First-principles data

DFT (PBEsol) run on MoGa2 [P6222], -0.75% biaxial strain parallel to (0001) finished: volume = 17.2 Å³ per atom
SevenNet-0 (machine-learned potential) run on Pt5Ni3 [R-3m] finished: volume = 14.0 Å³ per atom
DFT (PBEsol) run on Pb3S2Te [P63mc] finished: volume = 36.1 Å³ per atom
r2SCAN meta-GGA run on HfV3C3Si [R3m] finished: volume = 11.2 Å³ per atom
LAK run on BaLaTi2N5 [P4/mmm], +1.5% uniaxial strain along [001] finished: volume = 14.9 Å³ per atom
DFT-LDA run on L12 TaCo3, +3% [111] uniaxial strain finished: volume = 11.5 Å³ per atom; vs measured: unstrained TaCo3 (Pm-3m): volume = 12.36 Å³/atom (diffraction)
r2SCAN meta-GGA run on Sc3Cu2Cd [P4/mmm] finished: volume = 18.6 Å³ per atom
DFT (PBEsol) run on CsMg4PAs2 [P4/mmm] finished: volume = 25.7 Å³ per atom
HSE06+D3 run on C6H6N2O4S [Cc], 3 GPa finished: volume = 8.9 Å³ per atom; vs measured: C6H6N2O4S (Cc) at ambient pressure: volume = 10.65 Å³/atom (291 K, diffraction)
TM run on Nb2RuIrO8 [Imm2], +1% biaxial strain parallel to (001) finished: volume = 11.5 Å³ per atom
DFT (PBEsol) run on Cd3Pb2Se4Te [R3m] finished: volume = 33.1 Å³ per atom
r2SCAN+rVV10 run on SnGe3Se2Te2 [R3m], -1.5% uniaxial strain along [1-100] finished: volume = 26.1 Å³ per atom